First-principles data

Experimentally, KNbO3 (P4mm) has a volume of 12.98 Å³/atom (diffraction).
Q: What does MS0 give for rhombohedral KNbO3 (R3m)?
A: The volume is 13.2 Å³ per atom.

When NbO4Sb (Pna21) is measured, the volume is 13.47 Å³/atom (diffraction).
Task: estimate the r2SCAN+rVV10 result for orthorhombic NbO4Sb (Cmc21).
Answer: volume 13.7 Å³ per atom

Q: What does r2SCAN give for cubic PdPtV6 (Pm-3) (1:1 superlattice)?
A: The volume is 13.7 Å³ per atom.

Q: What does HISS give for tetragonal LaN2V (P4/mmm)?
A: The volume is 13.7 Å³ per atom.

Task: estimate the PET-OMat-S (machine-learned potential) result for tetragonal GeHf2N4O2Zr (P4mm) (2:2 superlattice).
Answer: volume 16.6 Å³ per atom

Task: estimate the r2SCAN result for monoclinic BaNiSn (C2/m).
Answer: volume 27.9 Å³ per atom

Q: What does PBEsol give for C11b AlCr2 (I4/mmm)?
A: The volume is 12.2 Å³ per atom.

Q: What does PET-MAD-S 1.6 (machine-learned potential) give for hexagonal BiCu4SbSn2 (P-6m2) (1:1 superlattice)?
A: The volume is 19.5 Å³ per atom.

Q: What does r2SCAN give for SrCaMg4In2O2 (P4/mmm) (2 + 2 superlattice)?
A: The volume is 19.6 Å³ per atom.

Measurements on C2CuRb (P4/mmm) find a volume of 24.47 Å³/atom (diffraction).
Task: estimate the PBEsol+D3 result for tetragonal C2CuRb (P4/mmm).
Answer: volume 24.0 Å³ per atom

Task: estimate the r2SCAN result for tetragonal Cd2IrSn2 (P4/nbm) (2:2 superlattice).
Answer: volume 23.6 Å³ per atom

Q: What does PBEsol give for orthorhombic HfIr2Ti2Zr (Pmma) (2:2 superlattice)?
A: The volume is 16.9 Å³ per atom.

Experiment gives NbO2 (I41/a) a volume of 11.72 Å³/atom (diffraction).
Task: estimate the PBEsol result for rutile NbO2 (P42/mnm).
Answer: volume 11.7 Å³ per atom

Q: What does r2SCAN give for orthorhombic AlGaNi3Ta (Pmmm) (1:1 superlattice)?
A: The volume is 12.5 Å³ per atom.

Q: What does PET-OMat-S (machine-learned potential) give for orthorhombic AgCo4Ni (Amm2)?
A: The volume is 12.0 Å³ per atom.

Task: estimate the PBEsol result for tetragonal CaMnO2 (P4/mmm) (1:1 superlattice) (remark: not the ground state).
Answer: volume 12.1 Å³ per atom